SevenNet-0 (machine-learned potential) gives Pd2Co5NiGe4 [Fmm2] a wavenumber of the lowest-lying optical phonon at the Brillouin zone centre (negative if imaginary) of 31.66 cm-1.

PBEsol predicts that Ba2SrCaBi2Br2 [R3m] (remark: doubtful) has a hole eff. mass (directional harmonic avg.) of 3.501 mₑ.

PET-OMAD-S (machine-learned potential) predicts that La3AlO [Pm-3m] has a bulk modulus B of 63 GPa.

r2SCAN+D3(BJ)-ATM predicts that Cs3CuF6 [P-1] (external pressure of 2 GPa) has a magnetic moment of 0.20 μB/atom.

PBEsol gives AgCuSn [Amm2] an atomic volume of 18.0 A^3/atom.

r2SCAN gives 4H-carborundum (external pressure of 2.5 GPa) (remark: without LO-TO splitting) a highest Γ-point phonon frequency of 939 cm-1. Measurements on SiC (3-layer polytype, F-43m) at ambient pressure find a highest zone-centre phonon of 795 cm⁻¹ (Raman).

rVV10 predicts that ordered AsSeI0.25Br0.75 [Cm] has an electron band mass of 0.21 mₑ.

PBEsol gives Pd7Cu [Fm-3m] a G_Hill of 58.49 GPa, a Hill Young's modulus E_H of 159.9 GPa, an elastic stiffness c11 of 246.7 GPa, an elastic stiffness c12 of 177.2 GPa, an elastic stiffness c44 of 82.87 GPa and a Voigt-Reuss-Hill Poisson ratio ν_VRH of 0.367.

optB88-vdW gives VAu4 [I4/mmm] ((001) in-plane biaxial strain of -1.5%) a near-Fermi-level density of states (DOS, window half-width ≈ 0.2 eV) of 0.633 states/eV per atom.

PBEsol+DMFT gives Ti6CN5 [P-6m2] a maximum long-time d-shell magnetic moment in the paramagnetic phase of 0.225 μ_B, a largest instantaneous d-shell magnetic moment of 1.474 μ_B and a QP mass enhancement of 1.267.

PET-OMAD-S (machine-learned potential) predicts that copper indium disulfide (CuInS2) [Pmn2_1] has an atomic volume of 20.9 A^3/atom. Experiment gives CuInS2 (I-42d) a volume of 21.20 Å³/atom (diffraction).

SCAN+rVV10 predicts that scandium sesquiselenide (Sc2Se3) [Immm] (uniaxially strained by -0.5% along [010]) has a strain energy E_s of 0.380 meV/atom and a uniaxial stress (tension positive) of -0.708 GPa.

PBE0+SOC gives CsBaF3 [R3c] a wavenumber of the lowest-lying optical phonon at the Brillouin zone centre (negative if imaginary) of 46.42 cm-1.

HISS gives TiTaCu [P4/nmm] (external pressure of 6 GPa) a wavenumber of the lowest-lying optical phonon at the Brillouin zone centre (negative if imaginary) of 99.49 cm-1.

LDA predicts that MoAl5 [R-3c] has an atomic volume of 14.9 A^3/atom. Experimentally, MoAl5 (R-3c) has a volume of 15.47 Å³/atom (diffraction).

PET-OMat-S (machine-learned potential) predicts that ordered Ca4Sn0.5Ge0.5P [I4/mmm] (external pressure of 2 GPa) (remark: without LO-TO splitting) has a highest Γ-point phonon frequency of 231 cm-1.

MS-PBEl gives HfNi2Si2 [I4/mmm] an atomic volume of 13.3 A^3/atom.

RPA@r2SCAN predicts that Li2CaOS [P4/mmm] has a formation energy per atom of -2.17 eV per atom.

PBEsol gives W2RhNi [Pmm2] a Voigt-Reuss-Hill Poisson ratio ν_VRH of 0.307, an isotropic aggregate V_P of 5.486 km s⁻¹, a v_t (polycrystal) of 2.893 km s⁻¹ and a Θ_D (elastic) of 402.0 K.

r2SCAN predicts that MgSb2 [I4_122] (remark: doubtful) has a hole eff. mass (directional harmonic avg.) of 0.234 mₑ.

rVV10 predicts that ordered GaSbSe0.5S0.5Te2 [P2/m] has a wavenumber of the lowest-lying optical phonon at the Brillouin zone centre (negative if imaginary) of -89.30 cm-1.

PBEsol0 predicts that PtN2O2 [R-3m] ((0001) in-plane biaxial strain of +3%) has a calculated band gap of 3.65 eV.

PBEsol predicts that ScAu2Sn [P4/mmm] has a near-Fermi-level density of states (DOS, window half-width ≈ 0.2 eV) of 0.532 states/eV per atom, a mean Fermi speed of 6.717 10⁵ m/s, a G_Hill of 34.65 GPa, a Hill Young's modulus E_H of 94.37 GPa, an elastic stiffness c11 of 150.5 GPa and an elastic stiffness c12 of 79.34 GPa.

HSE06 predicts that IrCoCuAl [F-43m] has an atomic volume of 12.9 A^3/atom.

r2SCAN gives TaNbMo6 [Amm2] a mass density of 10.93 g/cm3, a mean nearest-neighbour distance of 2.748 Å, a cell parameter a of 4.501 Å, a cell parameter along the b axis of 6.370 Å, a c-axis lattice parameter of 9.006 Å and a mean distance between the tantalum site and the 8 closest atoms of 2.763 Å.

SCAN gives TlCdRhF6 [P312] (remark: doubtful: it includes the strain energy of another functional's geometry) a formation energy per atom of -2.01 eV per atom.

rVV10 gives Ge3S4Se2 [C2/m] an atomic volume of 21.6 A^3/atom.

PBEsol+D4 predicts that CsCl2 [I4/mmm] has a calculated lowest direct bandgap of 2.458 eV.

GW (G₀W₀@PBEsol) predicts that YSc2InN4 [I4/mmm] has a calculated band gap of 1.67 eV.

rVV10 gives TiPt2S3Se3 [Cm] ((001) in-plane biaxial strain of -1.5%) an atomic volume of 20.9 A^3/atom.

PBEsol gives VInF3 [Pm-3m] ((111) biaxial strain, ε_∥ = -3%, ε_⊥ = 0) a magnetic moment of 0.00 μB/atom.

PBEsol gives ordered HgSe0.5Te0.5 [Pmc2_1] (lattice fixed to that of Cd2SeTe) a mean nearest-neighbour distance of 2.684 Å and a mean distance between the mercury site and the 4 closest atoms of 2.724 Å.